Computed values

crystal & symmetry & case & measured & functional & result \\
\hline
Ta3NbCo8 & R3m & +1.5% biaxial strain in the (0001) plane & - & GGA-PBE & lattice constant a 4.823 Å; c 23.04 Å; mass density 11.88 g/cm³; mean NN distance 2.499 Å; minimum first-shell coordination distance d$_{min}$ of Nb 2.756 Å; maximum distance from Nb to its first-shell neighbors 2.922 Å \\
Co1 Ni1 Pt2 & R$\bar{3}$m & - & - & PET-OMat-S (machine-learned potential) & mean atomic volume 13.5 Å³ per atom \\
Ge2 Sc2 Te5 & P$\bar{3}$m1 & at 4 GPa & - & rev-vdW-DF2 & mean atomic volume 26.2 Å³ per atom \\
Al1 N2 Sc1 & P4/mmm & - & - & GLLB-SC & theoretical smallest direct gap 2.253 eV \\
fcc Ir & Fm-3m & - & bulk modulus 341 GPa (fcc, powder, 300 K, XRD in diamond-anvil cell) & PET-OMAD-S (machine-learned potential) & B$_{0}$ 386 GPa \\
ZB GaAs & - & -2.4% biaxial strain in the (001) plane & unstrained GaAs (F-43m): volume 22.59 Å³/atom (diffraction) & GGA-PBE & mean atomic volume 23.1 Å³ per atom \\
S1 Se1 W1 & - & atomically thin sheet & - & GGA-PBE & electron affinity χ 3.70 eV \\
Mn2 O4 Sr1 & C2/c & - & - & WC & m$_{e}$* 1.46 m_0 \\
Ge2 Si2 W1 Zr1 & Amm2 & - & - & PET-OMat-S (machine-learned potential) & B$_{0}$ 136 GPa \\
S3 Se1 W2 & P$\bar{3}$m1 & +1.2% biaxial strain in the (0001) plane & - & PBE+D3(BJ) & strain perpendicular to the (0001) plane -0.400 % \\
SnSi7 & P-4m2 & - & - & GGA-PBEsol & theoretical smallest direct gap 0.263 eV \\
As1 Nb1 P1 Ta1 & Imm2 & at 10 GPa & - & GGA-PBE & lattice constant a 3.340 Å; lattice parameter b 3.377 Å; c 11.35 Å; mass density 9.855 g/cm³; mean NN distance 2.524 Å; minimum first-shell coordination distance d$_{min}$ of P 2.495 Å \\